Calculated properties

Crystal & Symmetry & Case & expt. & Method & Remark & Result \\
\hline
B1 Ga2 In1 P4 & P3m1 & P3m1 ordered phase, 10% dissimilar pairs & - & PBEsol & doubtful: it includes the strain energy of another functional's geometry & E$_{form}$ -0.10 eV per atom \\
Br1 Cl2 Cs3 & Immm & ε_[100] = -2.4%, uniaxial & - & PBE & - & electron effective mass m* 0.41 m_e \\
Ti3Nb3Al2C4 & P-3m1 & - & - & PBE & - & D(E) averaged from about 0.4 eV below to about 0.4 eV above E$_{F}$ 0.318 states/eV per atom \\
Cr3 Mo1 O12 & P4mm & - & - & PBEsol & - & D(E) averaged from about 0.4 eV below to about 0.4 eV above E$_{F}$ 0.180 states/eV per atom \\
In1 N3 Sc1 Y1 & Imm2 & - & - & PBEsol0 & - & calculated direct band gap 3.379 eV \\
Pb2HfTiO6 & P4/mmm & - & - & LDA+U & - & calculated direct band gap 2.151 eV \\
GeBi2Te4 & - & sheet & - & SCAN & - & EA 4.15 eV \\
ordered Sn$_{0.5}$Si$_{0.5}$O$_{2}$ & Cmmm & - & - & SevenNet-l3i5 (machine-learned potential) & - & lowest Γ-point phonon frequency excluding acoustic modes (imaginary reported as negative) 145.8 1/cm \\
Bi1 Na1 O6 Ti2 & P4mm & - & - & PBEsol & - & G$_{VRH}$ 33.80 GPa; Hill-averaged Young's modulus 88.99 GPa; relative energy vs. the C2/m polymorph -46.27 meV per atom; Poisson's ratio (Hill) 0.317; polycrystalline longitudinal sound velocity 4.672 km s⁻¹ \\
O3-NaScO2 & R-3m & -1.5% biaxial strain in the (0001) plane & - & PBEsol & - & lattice strain Δd/d$_{0}$ of the (0001) planes 0.694 % \\
La1 N4 Sc3 & Cmmm & P$\bar{1}$ configuration & - & HSE06+D3(BJ) & - & ΔE relative to the Cmmm configuration 0.000 meV per atom \\
GaAlNP & R3m & - & - & LDA & without LO-TO splitting & highest optical phonon frequency at Γ 675 1/cm \\
Ge3 Ti2 V3 & P6$_{3}$/mcm & at the lattice parameters of Hf$_{3}$Ti$_{2}$Ge$_{3}$ & - & PBEsol & - & D(E) averaged from about 0.4 eV below to about 0.4 eV above E$_{F}$ 1.010 states/eV per atom; spin polarization near the Fermi level 16.90 %; maximum atom-resolved spin moment 0.929 μ_B \\
Ir2 Ti3 W3 & Pmm2 & (001) plane strained biaxially by +2.4% & - & MACE-MPA-0 (machine-learned potential) & - & energy difference ΔE with respect to the unstrained lattice 21.77 meV per atom; ⟨σ$_{∥}$⟩ (tension positive) 8.854 GPa \\
Hf1 O4 Si1 & P2 & -2.25% uniaxial deformation along [010], cell otherwise fixed & - & PBEsol & - & electron effective mass m* 0.61 m_e \\
A15 V3Si & Pm-3n & - & - & rVV10 & - & D(E) averaged from about 0.2 eV below to about 0.2 eV above E$_{F}$ 1.568 states/eV per atom \\
Bi3 Sb1 Se1 Te5 & Cm & - & - & PBEsol & - & volume 32.2 Å³ per atom \\
ordered Ga$_{0.8}$Al$_{0.2}$P$_{0.6}$As$_{0.4}$ & Cm & - & - & PET-OMAD-S (machine-learned potential) & - & θ$_{D}$^el 371.6 K \\
ordered Cd$_{0.5}$Hg$_{0.5}$S & P$\bar{4}$m2 & +2.25% [110]/[001] shear strain & - & r2SCAN & without LO-TO splitting & highest optical phonon frequency at Γ 279 1/cm \\
Ga4 Na1 & I4/mmm & (001) plane strained biaxially by -1.2% & - & MACE-MPA-0 (machine-learned potential) & without LO-TO splitting & highest optical phonon frequency at Γ 220 1/cm \\
C1 Li6 S1 & P$\bar{6}$m2 & - & - & PBEsol & - & theoretical density 1.454 g/cm3; smallest first-neighbour distance of carbon 2.075 Å \\
GeSe & - & sheet, +2.4% uniaxial strain along a shortest lattice vector & - & SevenNet-0 (machine-learned potential) & - & energy difference ΔE with respect to the unstrained lattice 1.184 meV per atom; 2D uniaxial stress σ (positive in tension) 0.406 N/m \\
Cu2 H1 I1 O1 & Pnma & P = 16 GPa & - & PBEsol & - & theoretical density 7.493 g/cm3; mean NN distance 1.723 Å; smallest first-neighbour distance of oxygen 0.999 Å; longest O–neighbour distance in the first coordination sphere 0.999 Å; ΔV/V$_{0}$ -30.01 % \\
trigonal Se & P3221 & -1.6% biaxial strain in the (0001) plane & unstrained Se (P3121): volume = 26.10 Å³/atom (diffraction) & PET-MAD-S 1.6+D3(BJ) (machine-learned potential) & doubtful: it relaxed to a cell whose proportions differ from the given one's by over 8% & volume 26.8 Å³ per atom \\
Nb1 O6 Pb2 Zr1 & P4/mmm & - & - & MACE-MPA-0 (machine-learned potential) & - & volume 14.4 Å³ per atom \\
Li1 Te2 Y1 & R$\bar{3}$m & - & - & LDA & - & electron effective mass m* 0.34 m_e \\
α-LiAlO2 & R-3m & +1% uniaxial strain along [0001] & - & PBEsol & - & energy difference ΔE with respect to the unstrained lattice 0.492 meV per atom; σ$_{uniaxial}$ (tensile > 0) 2.507 GPa \\
perovskite-type YRh$_{3}$B & Pm$\bar{3}$m & - & - & SCAN & - & D(E) averaged from about 0.2 eV below to about 0.2 eV above E$_{F}$ 0.660 states/eV per atom \\
Hg1 Mg1 Te3 Zn1 & P3m1 & (0001) plane strained biaxially by -4.5% & - & PBE+D3 & - & calculated direct band gap 0.478 eV \\
Fe1 Ni3 Pt1 & I4mm & (001) plane strained biaxially by -2% & - & PBE & - & net spin moment 0.96 μB/atom \\
Cu1 O2 Sn1 & - & freestanding sheet, +1.6% in-plane uniaxial strain perpendicular to the shortest lattice vector & - & optB86b-vdW & - & calculated bandgap energy 0.00 eV \\
ordered Ge$_{0.5}$Sn$_{0.5}$S$_{0.5}$Te$_{0.5}$ & P4/mmm & P = 4 GPa & - & PET-OMat-S (machine-learned potential) & - & volume 25.1 Å³ per atom \\